Computed values

| crystal | space group | method | remark | result | observed |
|---|---|---|---|---|---|
| CaCu2O4 | I4_1/a, no. 88 | HSE06 | - | calculated Eg^dir 2.31 eV | - |
| SrPd2In | P6_3/mmc, no. 194 | r2SCAN | - | enthalpy of formation -0.70 eV per atom | - |
| Ba3Au2 | R-3, no. 148 | PBEsol | - | net spin moment 0.00 μB/atom | - |
| HfNbB2 | Amm2, no. 38 | r2SCAN | - | enthalpy of formation -0.84 eV per atom | - |
| AgPtAsS2(010) surface | Cmc2_1, no. 36 | r2SCAN+rVV10 | - | γ_surf 0.75 J/m^2 | - |
| AgAsF6(100) surface | Fm-3m, no. 225 | r2SCAN+rVV10 | the crystal distorts in a learned potential | depth of the conduction band minimum below the vacuum level in semilocal DFT 5.08 eV; IE (semilocal DFT) 7.50 eV | - |
| Mo2As3P | Cm | r2SCAN | - | calculated density 7.59 g/cc; formation energy with respect to competing phases 39 meV atom⁻¹; atomization energy per atom 4.21 eV per atom; DOS at the Fermi level 0.26 per eV per atom | - |
| AgGaTe2 | I-42d | HSE06 | - | calculated energy gap 1.19 eV | band gap = 1.32 eV |